{"compound": "Eu2SiN3", "space_group": "No. 64", "method": "r2SCAN+rVV10", "heat of formation [eV per atom]": -1.51}
{"compound": "OsFeSr2O6", "space_group": "No. 14", "method": "r2SCAN meta-GGA", "heat of formation [eV per atom]": -2.24}
{"compound": "MnBiBa2O6", "space_group": "No. 225", "method": "r2SCAN+U", "heat of formation [eV per atom]": -2.26}
{"compound": "Rb2K2O3", "space_group": "No. 47", "method": "r2SCAN+rVV10", "heat of formation [eV per atom]": -1.17}
{"compound": "PtAs2", "space_group": "Pa-3", "system": "no spin", "method": "DFT (PBE)", "heat of formation [eV per atom]": -0.52, "expt.": "PtAs2 (Pa-3): formation enthalpy -176 kJ/mol, or -0.607 eV per atom (give or take 0.051, at 298 K, from decomposition pressures by torsion effusion)"}
{"compound": "IrOsLuB2", "space_group": "No. 43", "method": "r2SCAN meta-GGA", "heat of formation [eV per atom]": -0.67}
{"compound": "CoKTeCl", "space_group": "No. 129", "method": "r2SCAN+rVV10", "heat of formation [eV per atom]": -1.03}
{"compound": "K3V(O2)4", "space_group": "I-42m", "method": "r2SCAN meta-GGA", "heat of formation [eV per atom]": -1.43}
{"compound": "SnRhW6", "space_group": "No. 200", "method": "DFT (PBE)", "heat of formation [eV per atom]": 0.20}
{"compound": "HgLiBr3", "space_group": "No. 62", "method": "r2SCAN+rVV10", "heat of formation [eV per atom]": -0.96}
{"compound": "InSb (indium(III) antimonide)", "space_group": "No. 63", "method": "r2SCAN meta-GGA", "heat of formation [eV per atom]": -0.07, "expt.": "InSb (zincblende, F-43m): formation enthalpy -30.5 kJ/mol (300 K)"}
{"compound": "VTaCa2O6", "space_group": "No. 11", "method": "r2SCAN+U", "heat of formation [eV per atom]": -3.23}
{"compound": "CrO2 (chromium dioxide)", "space_group": "No. 166", "method": "r2SCAN+U", "heat of formation [eV per atom]": -1.84, "expt.": "CrO2 (P42/mnm): formation enthalpy -582.8 kJ/mol (298 K)"}
{"compound": "BeOs2W", "space_group": "No. 225", "method": "r2SCAN meta-GGA", "heat of formation [eV per atom]": -0.10}
{"compound": "RuSb", "space_group": "No. 62", "method": "r2SCAN meta-GGA", "heat of formation [eV per atom]": -0.15}
{"compound": "YCa2LiO4", "space_group": "No. 69", "method": "r2SCAN meta-GGA", "heat of formation [eV per atom]": -3.15}
{"compound": "CrTeI", "space_group": "No. 74", "method": "r2SCAN+rVV10", "heat of formation [eV per atom]": -0.46}
{"compound": "BeHF", "space_group": "No. 81", "method": "r2SCAN meta-GGA", "heat of formation [eV per atom]": -1.75}
{"compound": "Ir3MnC", "space_group": "No. 221", "method": "r2SCAN meta-GGA", "heat of formation [eV per atom]": 0.15}
{"compound": "Na5AgBi2", "space_group": "I-42d", "method": "r2SCAN+rVV10", "heat of formation [eV per atom]": -0.38}
{"compound": "Fe2AlVO6", "space_group": "P1", "method": "r2SCAN+U", "heat of formation [eV per atom]": -2.29}
{"compound": "Mo3ScLiO8", "space_group": "No. 156", "method": "r2SCAN+U", "heat of formation [eV per atom]": -2.36}
{"compound": "ZrBeN2", "space_group": "No. 14", "method": "r2SCAN meta-GGA", "heat of formation [eV per atom]": -1.46}
{"compound": "Rb2Te (rubidium telluride)", "space_group": "No. 139", "method": "DFT (PBE)", "heat of formation [eV per atom]": -0.88}